Calculated properties

| crystal | space group | case | method | remark | result | experiment |
|---|---|---|---|---|---|---|
| Pb₂CGe | No. 115 | - | revPBE | - | formation energy 0.97 eV per atom | - |
| Hf2CN | P4/mmm | - | PBEsol | - | density of states within about 0.2 eV of the Fermi level 0.216 states/eV per atom; mean Fermi velocity 9.121 10⁵ m/s | - |
| TiMoC₂ | No. 166 | +2.4% axial strain in the [0001] direction | LAK | - | density of states within about 0.2 eV of the Fermi level 0.308 states/eV per atom; mean Fermi velocity 5.412 10⁵ m/s | - |
| NiAs-type PtPb | - | - | PBEsol | - | density of states within about 0.2 eV of the Fermi level 0.473 states/eV per atom; mean Fermi velocity 8.421 10⁵ m/s | - |
| CaCu5-type LaCo₅ | No. 191 | - | vdW-DF2 | - | density of states within about 0.2 eV of the Fermi level 1.781 states/eV per atom; spin polarisation near the Fermi level -81.87 %; largest spin moment on one atom 1.524 μB | ordered moment = 1.6 μB (for Co, 293 K, time-of-flight neutron powder diffraction) |
| rutile-type vanadium(II) fluoride | - | biaxially strained by -1% in the (001) plane | PBE+U | - | magnetic moment 1.00 μB per atom | - |
| gallium nitride (GaN) | No. 187 | - | PBE | - | volume 10.3 Å³ per atom | GaN (P63mc): volume = 11.52 Å³/atom (diffraction) |
| molybdenum disulfide (MoS₂) | - | 2D sheet, +1% uniaxial strain along the shortest lattice vector | HSE06 | - | electron affinity 4.26 eV | - |
| YScO3 | P63/mmc | +0.8% uniaxial strain along [1-100] | PBE | doubtful | hole mass (harmonic mean over directions) 1.418 m_e | - |
| tungsten ditelluride (WTe₂) | No. 31 | - | PBE+D3(BJ) | - | lattice constant a 3.488 Å; lattice constant b 6.267 Å; lattice constant c 13.57 Å; density 9.831 g/cm³; mean distance to the nearest neighbour 2.746 Å | a = 3.496, b = 6.282, c = 14.073 Å (orthorhombic Td, earlier experimental lattice parameter, on the paper's own axes), density = 9.43 g/cm³ (orthorhombic, 298 K) |
| Mn3Co3Ni2N2 | Pmmm | - | optB88-vdW | - | computed band gap 0.00 eV | - |
| NbMoS₄ | No. 6 | - | LDA | - | computed band gap 0.00 eV | - |